{"formula": "ZnInGaSe4", "sg": "I-4, #82", "xc": "r2SCAN meta-GGA", "directionally averaged hole effective mass (harmonic mean) [mₑ]": 0.333, "frequency of the highest optical mode at Γ in the computed cell [cm-1]": 258.2, "ΔH_mix relative to ZnIn2Se4 (I-42m) and ZnGa2Se4 (I-42m) [meV per atom]": -1.572}
{"formula": "NiLa3O", "sg": "Pm-3m, #221", "xc": "DFT (PBEsol)", "electronic DOS in a window of about ±0.2 eV centered on the Fermi energy [states/eV per atom]": 1.289}
{"formula": "calcium metaniobate (CaNb2O6)", "sg": "C2/m, #12", "xc": "DFT (PBEsol)", "remark": "without LO-TO splitting", "highest Γ-point phonon frequency [cm-1]": 847, "observed": "CaNb2O6 (Pbcn): highest zone-centre phonon 904 cm⁻¹ (powder, FT-Raman at room temperature)"}
{"formula": "Ag2SnS2Se", "sg": "Cmc21", "xc": "DFT (PBEsol)", "remark": "without LO-TO splitting", "highest Γ-point phonon frequency [cm-1]": 347}
{"formula": "zinc-blende magnesium selenide", "sg": "F-43m, #216", "case": "biaxially strained by -1.2% in the (111) plane", "xc": "HSE06 hybrid DFT", "calculated band gap [eV]": 3.66, "observed": "unstrained MgSe (zincblende, F-43m): band gap 4.0 eV"}
{"formula": "Y3Au2In", "sg": "P4/mmm, #123", "case": "+2% (100) biaxial strain, out-of-plane dimension fixed", "xc": "r2SCAN meta-GGA", "electronic DOS in a window of about ±0.2 eV centered on the Fermi energy [states/eV per atom]": 0.575, "E(ε) − E(0) [meV per atom]": 10.17, "mean in-plane stress σ_∥ (positive = tensile) [GPa]": 3.224}
{"formula": "BaCdSn2Se4", "sg": "C2/m, #12", "xc": "r2SCAN meta-GGA", "lowest q = 0 optical phonon frequency ν_opt (minus sign if imaginary) [cm-1]": 35.68}
{"formula": "NiPd2Pt3Sb6", "sg": "R-3, #148", "xc": "r²SCAN+rVV10", "average volume per atom [Å^3/atom]": 20.0}
{"formula": "NiAs-type SnCu", "sg": "P63/mmc", "case": "+3% shear strain between [0001] and [11-20]", "xc": "HSE06 hybrid DFT", "remark": "without LO-TO splitting", "highest Γ-point phonon frequency [cm-1]": 225}
{"formula": "ZrAg5O3", "sg": "P31m, #157", "xc": "vdW-DF", "average volume per atom [Å^3/atom]": 17.0}
{"formula": "Rb2HgSe", "sg": "Fm-3m", "case": "on the lattice of Cs2HgSe", "xc": "GW (G₀W₀@HSE06)", "calculated band gap [eV]": 2.85}
{"formula": "MgHg2ZnTe4", "sg": "P3m1, #156", "xc": "GW (G₀W₀@r²SCAN)", "calculated band gap [eV]": 0.84}
{"formula": "BAl2As2Sb", "sg": "Pm, #6", "xc": "MACE-MPA-0 (machine-learned potential)", "remark": "without LO-TO splitting", "highest Γ-point phonon frequency [cm-1]": 427}
{"formula": "YCo2NiB", "sg": "P4/mmm, #123", "xc": "HSE06 hybrid DFT", "remark": "doubtful: a missing or small moment may come from starting with too little spin, or none", "lowest q = 0 optical phonon frequency ν_opt (minus sign if imaginary) [cm-1]": 109.6}
{"formula": "L12 titanium trialuminide", "case": "biaxially strained by -0.5% in the (001) plane", "xc": "HSE03", "lowest q = 0 optical phonon frequency ν_opt (minus sign if imaginary) [cm-1]": 265.9}
{"formula": "ordered Sr0.5Ca0.5I2", "sg": "P2/m, #10", "case": "biaxially strained by +2% in the (100) plane", "xc": "SevenNet-0+D3(BJ) (machine-learned potential)", "E(ε) − E(0) [meV per atom]": 2.776, "mean in-plane stress σ_∥ (positive = tensile) [GPa]": 0.513}
{"formula": "GaAl2P2N", "sg": "Imm2, #44", "xc": "DFT (PBEsol)", "m_e* [mₑ]": 0.21}
{"formula": "Y4N3", "sg": "Pm-3m, #221", "xc": "SCAN+rVV10", "ΔH_f [eV/atom]": -1.70}
{"formula": "HfSn3Zr4N2", "sg": "Fmmm, #69", "case": "keeping the HfTi3Zr4N2 lattice", "xc": "DFT (PBEsol)", "remark": "doubtful", "electronic DOS in a window of about ±0.2 eV centered on the Fermi energy [states/eV per atom]": 0.498}
{"formula": "MoCoRh5Pb", "sg": "Pmmm", "xc": "HSEsol", "electronic DOS in a window of about ±0.2 eV centered on the Fermi energy [states/eV per atom]": 0.428}
{"formula": "barium nickelate (BaNiO3)", "sg": "P63mc, #186", "case": "under uniaxial strain of +3% in the [11-20] direction", "xc": "HSE06 hybrid DFT", "calculated minimum direct band gap [eV]": 3.249}
{"formula": "Hf2Mo2C3N", "sg": "Pmmm", "xc": "PET-OMAD-S (machine-learned potential)", "ΔH_f [eV/atom]": -0.64}
{"formula": "alpha-quartz silica", "sg": "P3221, #154", "case": "under 4 GPa", "xc": "r2SCAN meta-GGA", "average volume per atom [Å^3/atom]": 11.6, "observed": "SiO2 (P3121) at ambient pressure: volume 12.62 Å³/atom (diffraction)"}
{"formula": "SrCo2Al9", "sg": "P6/mmm", "xc": "r2SCAN meta-GGA", "electronic DOS in a window of about ±0.4 eV centered on the Fermi energy [states/eV per atom]": 0.165}
{"formula": "VNi6Bi", "sg": "P4/mmm, #123", "case": "biaxially strained by -1% in the (001) plane", "xc": "N12", "E(ε) − E(0) [meV per atom]": 1.681, "mean in-plane stress σ_∥ (positive = tensile) [GPa]": -2.343}
{"formula": "TiW4", "sg": "R-3m", "case": "on the lattice of TiTa4", "xc": "PET-OMat-S (machine-learned potential)", "remark": "without LO-TO splitting", "highest Γ-point phonon frequency [cm-1]": 226}
{"formula": "SrAu2Ga", "sg": "R-3m", "xc": "HISS", "electronic DOS in a window of about ±0.2 eV centered on the Fermi energy [states/eV per atom]": 0.326, "Fermi velocity averaged over the Fermi surface [10⁵ m/s]": 10.25, "VRH shear modulus G [GPa]": 25.06, "polycrystalline Young's modulus (Hill) [GPa]": 65.80, "Poisson's ratio ν_H in the Hill approximation": 0.313, "v_L (polycrystal) [km/s]": 3.111}
{"formula": "Sc3Ru2Ga", "sg": "P4/mmm", "xc": "optB88-vdW", "electronic DOS in a window of about ±0.2 eV centered on the Fermi energy [states/eV per atom]": 0.514}
{"formula": "Ga2Al2N3Sb", "sg": "P3m1, #156", "case": "under 5 GPa", "xc": "HSE06 hybrid DFT", "calculated band gap [eV]": 0.00}
{"formula": "Zr2Co", "sg": "I4/mcm, #140", "xc": "r2SCAN meta-GGA", "lowest q = 0 optical phonon frequency ν_opt (minus sign if imaginary) [cm-1]": 86.09}
{"formula": "SnGeO4", "sg": "I-4m2", "case": "at 10 GPa", "xc": "PET-OMAD-S (machine-learned potential)", "average volume per atom [Å^3/atom]": 11.5}
{"formula": "TaZnGaMg", "sg": "I-4m2, #119", "xc": "MACE-MPA-0 (machine-learned potential)", "VRH shear modulus G [GPa]": 61.11, "polycrystalline Young's modulus (Hill) [GPa]": 154.9, "elastic tensor component C11 [GPa]": 167.2, "elastic tensor component C12 [GPa]": 83.71, "elastic tensor component C13 [GPa]": 84.85, "elastic tensor component C33 [GPa]": 158.0}